With hybrid DFT (HSE06), we obtain for HfMo<sub>2</sub>CN<sub>2</sub> (I4mm) (lattice parameters set to HfNb<sub>2</sub>CN<sub>2</sub> values) a N(E) within ~0.2 eV of E<sub>F</sub> of 0.328 states/eV per atom.
Calculations on the Hf-Pd-Zn compound HfPd<sub>6</sub>Zn (P4/mmm) (-0.75% biaxial strain parallel to (001)) with r2SCAN+D3(BJ)-ATM yield a N(E) within ~0.2 eV of E<sub>F</sub> of 0.713 states/eV per atom, an E<sub>strain</sub> of 0.779 meV atom⁻¹ and a direction-averaged in-plane stress σ<sub>ip</sub> (positive for tension) of -1.173 GPa.
Calculations on Cu5Ga (Cmmm) with DFT (r2SCAN) yield a N(E) within ~0.2 eV of E<sub>F</sub> of 0.304 states/eV per atom.
With DFT (r2SCAN), we obtain for the Pd-Pt-Ag compound Pd<sub>2</sub>PtAg (P4/mmm) a N(E) within ~0.2 eV of E<sub>F</sub> of 1.336 states/eV per atom and a Fermi-surface average of v<sub>F</sub> of 2.666 10⁵ m/s.
With optB88-vdW, we obtain for AgCu8 (I4/mmm) (remark: doubtful: the k-mesh, or the interpolation on it, may be too coarse) a N(E) within ~0.2 eV of E<sub>F</sub> of 0.290 states/eV per atom.
With rMS-RPBEl, we obtain for TiSe (titanium monoselenide) (P6<sub>3</sub>/mmc) (uniaxial strain ε = +1% along [0001]) a N(E) within ~0.2 eV of E<sub>F</sub> of 0.513 states/eV per atom, a Fermi-surface average of v<sub>F</sub> of 2.522 10⁵ m/s, an E<sub>strain</sub> of 0.975 meV atom⁻¹ and a uniaxial stress (tension positive) of 1.860 GPa.
Calculations on the La-Ag-Zn-In compound La<sub>2</sub>Ag<sub>4</sub>ZnIn<sub>3</sub> (Amm2) with DFT (r2SCAN) (remark: doubtful) yield a N(E) within ~0.2 eV of E<sub>F</sub> of 0.591 states/eV per atom.
With LDA (VWN), we obtain for the Ti-Ru-Cu-Sn compound TiRuCuSn (I-4m2) (lattice parameters set to TiRuIrSn values) a N(E) within ~0.2 eV of E<sub>F</sub> of 1.026 states/eV per atom and a Fermi-surface average of v<sub>F</sub> of 1.731 10⁵ m/s.
With DFT (PBEsol), we obtain for the Ag-Sn compound Ag<sub>2</sub>Sn (C2/c) a N(E) within ~0.2 eV of E<sub>F</sub> of 0.294 states/eV per atom, a directionally averaged bare plasma frequency of 6.154 eV and a (ρλ)_avg over directions of 12.98 10⁻¹⁶ Ω m².
Calculations on the Ru-Zn compound RuZn<sub>2</sub> (P4/mmm) with DFT (PBEsol) (remark: doubtful) yield a N(E) within ~0.2 eV of E<sub>F</sub> of 0.648 states/eV per atom and a Fermi-surface average of v<sub>F</sub> of 3.607 10⁵ m/s.
With DFT (r2SCAN), we obtain for Ta<sub>2</sub>VC (tantalum vanadium carbide) (P6<sub>3</sub>/mmc) (lattice parameters set to Ta<sub>2</sub>AlC values) a N(E) within ~0.2 eV of E<sub>F</sub> of 0.528 states/eV per atom, a spin polarisation near the Fermi level of 29.40 % and a max. atomic spin moment m<sub>s</sub> of 1.863 Bohr magnetons.
Calculations on the Pt-Pd-Ag compound PtPd<sub>6</sub>Ag (Fm-3m) with DFT (r2SCAN) yield a N(E) within ~0.2 eV of E<sub>F</sub> of 1.431 states/eV per atom.
Calculations on BaInAlGe2 (P3m1) with r2SCAN+SOC yield a N(E) within ~0.2 eV of E<sub>F</sub> of 0.075 states/eV per atom.
In the lab, CoNi3 (alloy, Fm-3m) shows an ordered moment of 1.9 μB (for Co, neutron diffuse scattering). With DFT (r2SCAN), we obtain for the Co-Ni compound CoNi<sub>3</sub> (R-3m) a N(E) within ~0.2 eV of E<sub>F</sub> of 1.056 states/eV per atom, a Fermi-surface average of v<sub>F</sub> of 3.474 10⁵ m/s, a spin polarisation near the Fermi level of -73.85 % and a max. atomic spin moment m<sub>s</sub> of 1.954 Bohr magnetons.
Calculations on Sr<sub>2</sub>SnPbSi (strontium tin lead silicide) (Pm) (-2.4% biaxial strain parallel to (010)) with DFT (PBEsol) yield a N(E) within ~0.2 eV of E<sub>F</sub> of 0.350 states/eV per atom, an E<sub>strain</sub> of 10.38 meV atom⁻¹ and a direction-averaged in-plane stress σ<sub>ip</sub> (positive for tension) of -2.461 GPa.
With DFT (LDA), we obtain for Co<sub>2</sub>HfSi<sub>2</sub> (cobalt hafnium silicide) (I4/mmm) a N(E) within ~0.2 eV of E<sub>F</sub> of 0.534 states/eV per atom.
With DFT (r2SCAN), we obtain for RuAl (ruthenium aluminide) (P4mm) (lattice parameters set to AgAl values) (remark: doubtful: a control may not isolate what it is meant to, or may not be quite as described) a N(E) within ~0.2 eV of E<sub>F</sub> of 0.745 states/eV per atom.
With hybrid DFT (HSE06), we obtain for TaSi (tantalum silicide) (Pnma) (uniaxial strain ε = +0.5% along [001]) a N(E) within ~0.2 eV of E<sub>F</sub> of 0.402 states/eV per atom, an E<sub>strain</sub> of 0.412 meV atom⁻¹ and a uniaxial stress (tension positive) of 1.752 GPa.
With DFT (LDA), we obtain for A15 Cr<sub>3</sub>Ir a N(E) within ~0.2 eV of E<sub>F</sub> of 1.491 states/eV per atom.
With DFT (r2SCAN), we obtain for Mg2PbGeBi4 (I-4) a N(E) within ~0.2 eV of E<sub>F</sub> of 0.052 states/eV per atom.
With BLYP, we obtain for In<sub>4</sub>N<sub>3</sub>Sb (R3m) a N(E) within ~0.2 eV of E<sub>F</sub> of 0.188 states/eV per atom.
Calculations on NiRu (Pm-3m) (on the lattice of NiMn) with r2SCAN+SOC yield a N(E) within ~0.2 eV of E<sub>F</sub> of 1.133 states/eV per atom and a max. atomic spin moment m<sub>s</sub> of 0.005 Bohr magnetons.
Calculations on Bi2Te3-type indium(III) telluride (R-3m) (uniaxial strain ε = +4.5% along [11-20]) with r2SCAN+D3(BJ)-ATM+SOC yield a N(E) within ~0.2 eV of E<sub>F</sub> of 0.254 states/eV per atom.
In the lab, unstrained Ag (Fm-3m) shows a plasma energy of 9.2 eV (Drude plasma energy). Calculations on fcc silver (+2% strain along [110], no Poisson relaxation) with WC yield a N(E) within ~0.2 eV of E<sub>F</sub> of 0.262 states/eV per atom, a Fermi-surface average of v<sub>F</sub> of 14.39 10⁵ m/s, a directionally averaged bare plasma frequency of 9.219 eV, a (ρλ)_avg over directions of 8.495 10⁻¹⁶ Ω m², an E<sub>strain</sub> of 3.576 meV atom⁻¹ and a uniaxial stress (tension positive) of 3.264 GPa.